DFT results

Formula; Symmetry; System; Theory; Remark; Result; experimental value
Mg₃Al₂Si₃O₁₂ garnet; -; -; r2SCAN0; the highest of several; LO phonon at Γ 1092 cm⁻¹; -
cubic copper nitride; -; -; r2SCAN0; the highest polar mode's; TO phonon at Γ 684 cm⁻¹; -
CaCu5-type lanthanum pentanickel; -; -; r2SCAN+D4; -; magnetic moment 0.29 μB per atom; -
lacunar spinel GaNb₄S₈; -; -; rVV10; -; volume 19.9 Å³ per atom; volume = 19.15 Å³/atom (50 K, diffraction)
B2 ZrCo; Pm-3m; -; B3LYP; -; formation energy -0.44 eV per atom; formation enthalpy = -71.6 kJ/mol (298 K, direct synthesis calorimetry)
gallium antimonide (GaSb); -; -; HSEsol; -; formation energy -0.23 eV per atom; formation enthalpy = -41.8 kJ/mol, or -0.217 eV/atom (298 K)
hexagonal niobium diboride; -; -; r2SCANh; -; formation energy -0.78 eV per atom; formation enthalpy = -59 kcal/mol (298 K)
brucite Mg(OH)2; P-3m1; -; r2SCANh; the highest of several in any direction; LO phonon at Γ 3908 cm⁻¹; -
zinc-blende silver iodide; -; -; r2SCAN0; -; calculated least direct gap 3.45 eV; band gap = 2.8 eV (zincblende)
A15 V₃Ir; -; -; r2SCAN+D3; -; volume 13.2 Å³ per atom; volume = 13.70 Å³/atom (diffraction)
B1 lanthanum monosulfide; -; -; HSE06; -; lattice constant a 5.859 Å; a = 5.84 Å (rock-salt)
C15 CePt₂; -; -; optB88-vdW; in its own antiferromagnetic order; magnetic moment 0.00 μB per atom; -
half-Heusler yttrium platinum antimonide; -; -; optB86b-vdW; -; volume 23.7 Å³ per atom; volume = 23.05 Å³/atom (diffraction)
orthorhombic strontium thiogallate (SrGa₂S₄); Fddd, orthorhombic; -; GGA-PBE; -; formation energy -1.19 eV per atom; -
B1 sodium fluoride; -; -; LDA; -; "longitudinal speed of sound 6.04 km/s; transverse speed of sound 3.51 km/s; Debye temperature 510 K"; longitudinal speed of sound = 5.666 km/s (isotropic speed), transverse speed of sound = 3.323 km/s (NaCl structure, polycrystal, derived from elastic constants and density, VRH average), Debye temperature = 492 K (from elastic constants at 4.2 K)
cubic Yb₂CdS₄; Fd3̄m, cubic; -; rev-vdW-DF2; in its own antiferromagnetic order; magnetic moment 0.00 μB per atom; -
demicheleite-(Cl) (bismuth sulfochloride); -; r2SCAN+rVV10 optimized structure; PBEsol-1/2; -; calculated least direct gap 3.05 eV; band gap = 1.89 eV (experimental value quoted from Springer Materials)
monoclinic tantalum tetrachloride (TaCl₄); C2/m, monoclinic; -; optB88-vdW; -; volume 24.5 Å³ per atom; volume = 24.57 Å³/atom (diffraction)
B20 PtAl; P213; -; r2SCAN0; -; lattice constant a 4.850 Å; a = 4.866 Å (FeSi type)
Na3Li(SO4)2·6H2O; R3c; -; optB88-vdW; -; formation energy -1.44 eV per atom; -
Be3Mn4Si3O12S; P-43n; -; r2SCAN+rVV10; -; "elastic constant C33 171 GPa; elastic constant C44 53.7 GPa; elastic constant C66 53.7 GPa"; -
cubic europium(II,III) sulfide (Eu₃S₄); I4̄3d, cubic; -; GGA-PBEsol; -; magnetic moment 2.71 μB per atom; -
β-gallium(II) sulfide; -; -; LDA; -; calculated least direct gap 1.68 eV; smallest direct gap = 3.05 eV
spinel zinc cobaltite; -; geometry optimized at the r²SCAN+U level; r2SCAN0; -; calculated band gap 5.34 eV; ZnCo2O4 (Fd-3m): band gap = 1.3 eV (film, x-ray photoemission and absorption with optical spectroscopy)